Simulation summary

| Crystal | Space group | System | Theory | Volume [Å³/atom] | observed |
|---|---|---|---|---|---|
| TaTi₃S₄Se₄ | P3m1 | - | HSE06+D3(BJ) | 19 | - |
| LiAlI4 | I-4 | - | DFT-PBEsol | 39 | - |
| SnCdS₂ | P3̄m1 | - | DFT-r2SCAN | 23 | - |
| KLi₆BiO₆ | R3̄m | - | PET-OMAD-S (machine-learned potential) | 11 | volume 10.65 Å³/atom (293 K, diffraction) |
| NbMoN | P4/nmm | biaxially strained by -2% in the (001) plane | DFT-PBEsol | 12 | - |
| Si₃GeN₄ | Pm | - | PET-OMat-S (machine-learned potential) | 13 | - |
| Fr₂PdH₆ | Fm3̄m | at 3 gigapascals | DFT-r2SCAN | 18 | - |
| Cd₄SSeTe₂ | Cm | - | DFT-HSE06 | 31 | - |
| Ag₅Sn | R32 | - | r²SCAN-L | 19 | - |
| V₅Mo₃ | Cmmm | - | MS0 | 14 | - |
| NiCu₂ | I4/mmm | uniaxial strain ∥ [110]: -0.8% | MEAM (force field) | 11 | - |
| ZrSnPtS₄Se₂ | Cm | - | rVV10 | 24 | - |
| InAl₄SbAs₄ | R3m | - | DFT-PBEsol | 25 | - |
| Hf₄InPC₂ | P6̄m2 | - | AM05 | 16 | - |
| Cu₆InSb | P6̄m2 | - | DFT-PBEsol | 14 | - |
| BeCd₃Te₄ | I4̄2m | - | PET-OMAD-S (machine-learned potential) | 31 | - |